Calculated properties

Cd2ZnS2Se (P3m1) was studied in PBE, where its bulk modulus equals 53 GPa. Cd3Br4Cl2 (P-1) ((100)-plane biaxial strain: -3.6%) was studied in PBE0@PBE, where its calculated smallest direct gap equals 5.064 eV. MnZnS2 (Cm) was studied in PBEsol+U, where its max. atomic spin moment ms equals 4.419 μB. Experiment gives V2O3 (R-3c) a volume of 9.91 Å³/atom (diffraction). Within MACE-MPA-0 (machine-learned potential), corundum V2O3 (remark: not the ground state) is found to have a V/N of 10.7 Å3/atom. NbMo3S8 (P-6m2) ((0001) in-plane biaxial strain of +3%, no out-of-plane cell relaxation) was studied in LDA (remark: doubtful), where its mean density of states in a window of roughly ±0.4 eV centred on EF equals 0.199 states/eV per atom. Within LDA, MnRuCo2Pb2 (P-3m1) is found to have a magnetic moment of 0.90 μ_B/atom. RuNiSi4 (R-3m) was studied in optB86b-vdW, where its calculated band-gap energy equals 0.00 eV. An ultrathin sheet of GeBiSbTe4 (-0.5% in-plane biaxial strain) was studied in revPBE (remark: doubtful), where its EA equals 4.80 eV. Within LDA, CuAu-type InGaAs2 (remark: without LO-TO splitting) is found to have a highest optical phonon frequency at Γ of 245 1/cm. Zr2CoNiSi4 (Pm) ((001)-plane biaxial strain: +1.5%) was studied in PBEsol, where its largest Ni–ligand distance in the first coordination shell equals 2.662 Å and its εzz (z normal to the (001) plane) equals -1.147 %. GeSi5 (C2/m) (-4.5% uniaxial strain along [010], other dimensions held) was studied in LDA, where its uniaxial stress (tension positive) equals -9.146 GPa. Within PBEsol, LiLa2TaO6 (P21/c) ((001)-plane biaxial strain: +2%) is found to have a total energy per atom referenced to zero strain of 4.505 meV atom⁻¹ and a mean in-plane normal stress in the tension-positive convention of 2.966 GPa. Sr2TaSnO6 (P4/mmm) (at 5 GPa) was studied in PBEsol, where its calculated band-gap energy equals 0.00 eV. CaCuOS (Pmmm) was studied in MACE-MPA-0 (machine-learned potential) (remark: without LO-TO splitting), where its highest optical phonon frequency at Γ equals 424 1/cm. Within PBE, TiSiO4 (F-43m) is found to have a ΘD (elastic) of 455.7 K. WTiS2Se2 (P3m1) (at a pressure of 3 GPa) was studied in rev-vdW-DF2, where its unit-cell edge length a equals 3.307 Å, its length of lattice vector c equals 11.76 Å, its ρ equals 6.765 g/cm3, its mean distance to the closest neighbouring atom equals 2.449 Å, its shortest bond length from Se to its first coordination sphere equals 2.531 Å and its largest Se–ligand distance in the first coordination shell equals 2.564 Å.